formula & symmetry & system & expt. & method & remark & result \\
\hline
rock-salt SnSe & Fm-3m & - & SnSe (Pnma): formation enthalpy -88.7 kJ/mol (298.15 K) & LDA & - & energy of formation -0.44 eV/atom \\
half-Heusler magnesium silver antimonide & - & -1.2% biaxial strain in the (001) plane & - & MACE-MPA-0 (machine-learned potential) & without LO-TO splitting & top optical phonon 155 cm-1 \\
ordered BaHfSe$_{1.5}$Te$_{1.5}$ & #187 & at 2 GPa & - & SevenNet-l3i5 (machine-learned potential) & - & volume 30.7 Å³/atom \\
boron nitride & - & sheet, +2.4% uniaxial strain along a shortest lattice vector & - & LDA & - & energy relative to the unstrained cell 12.56 meV/atom; uniaxial stress, positive in tension 6.466 N/m \\
ordered Cd$_{0.5}$Hg$_{0.5}$S & #156 & +0.75% biaxial strain in the (0001) plane & - & GGA-PBEsol & - & lowest optical phonon at the zone centre (negative if imaginary) 32.81 cm⁻¹ \\
Mo4S5Se3 & Pm & Pm order with 35% unlike pairs & - & rVV10 & - & computed band gap 0.69 eV \\
Li$_4$Sr & #194 & +2.4% uniaxial strain along [0001], other dimensions held & - & GGA-PBE & - & mean distance to the nearest neighbour 3.092 Å; shortest distance from Sr to its first shell of neighbours 3.685 Å; longest distance from Sr to its first shell of neighbours 4.485 Å \\
O$_{12}$Si$_3$Sn$_2$Ti & #3 & -1% biaxial strain in the (100) plane & - & GGA-PBEsol & doubtful & hole mass (harmonic mean over directions) 5.950 m_e \\
ordered WS$_{0.5}$SeTe$_{0.5}$ & #8 & +3.6% shear strain between [001] and [010] & - & r2SCAN+D3(BJ) & - & computed band gap 0.96 eV \\
zincblende gallium(III) antimonide & #216 & - & Knoop hardness 4.39 GPa (zincblende, 300 K), longitudinal speed of sound 4.26 km/s (298 K), transverse speed of sound 2.52 km/s, Debye temperature 265 K (bulk value) & LDA & - & Vickers hardness (empirical estimate) 5.039 GPa; longitudinal speed of sound in a polycrystal 4.186 km/s; transverse speed of sound in a polycrystal 2.416 km/s; elastic Debye temperature 263.6 K \\
SiPb & P63mc & - & - & GGA-PBE & doubtful & density of states within about 0.2 eV of the Fermi level 0.075 states/eV per atom \\
cadmium germanium diarsenide & #39 & - & CdGeAs2 (chalcopyrite, I-42d): band gap 0.53 eV (298 K) & HSE & - & computed band gap 0.00 eV \\
ordered W$_{0.5}$Mo$_{0.5}$SSe & #156 & -3% biaxial strain in the (0001) plane & W0.5Mo0.5SSe (alloy, P63/mmc): optical gap 1.74 eV (nanostructure, UV-Vis absorbance) & r2SCAN+D3(BJ) & - & computed band gap 1.08 eV \\
C$_2$SiV & #156 & - & - & r²SCAN & - & density of states within about 0.2 eV of the Fermi level 0.209 states/eV per atom \\
Cl$_3$HgK & #221 & - & - & GGA-PBE & - & density 3.776 g/cm³; mean distance to the nearest neighbour 2.891 Å; lattice constant a 5.339 Å; mean distance from the Hg site to its 6 nearest neighbours 2.669 Å \\
lutetium nickel borocarbide & #139 & - & - & rev-vdW-DF2 & - & density of states within about 0.2 eV of the Fermi level 0.489 states/eV per atom \\
ordered ZnS$_{0.6}$Se$_{0.4}$ & #119 & - & - & r²SCAN & - & mean electron mass 0.16 m_e \\
ordered Cs$_{0.5}$Rb$_{0.5}$InBr$_{0.5}$Cl$_{2.5}$ & #44 & - & - & GGA-PBEsol & - & density 3.568 g/cm³; mean distance to the nearest neighbour 2.799 Å; lattice constant a 7.597 Å; lattice constant b 7.745 Å; lattice constant c 11.15 Å; mean distance from the In site to its 6 nearest neighbours 2.740 Å \\
F$_2$HP & #19 & at 1.5 GPa & - & HSE06@PBE & - & computed band gap 3.87 eV \\
ordered Ga$_{0.5}$Al$_{0.5}$P & #156 & - & - & PBE+D3(BJ) & - & lowest optical phonon at the zone centre (negative if imaginary) 88.80 cm⁻¹ \\
digallium pentatelluride & #87 & - & - & LAK & - & volume 35.7 Å³/atom \\
Cu$_2$GePbS$_4$ & #82 & +1.2% biaxial strain in the (001) plane & - & GGA-PBEsol & without LO-TO splitting & top optical phonon 340 cm-1 \\
VNb2TaO8 & Cmm2 & -1% biaxial strain in the (001) plane & - & r²SCAN & - & longest distance from V to its first shell of neighbours 2.093 Å; strain normal to the (001) plane 0.944 % \\
CGe$_5$Pb$_2$Si$_4$ & #156 & at 1.5 GPa & - & r2SCAN+rVV10 & - & volume 21.0 Å³/atom \\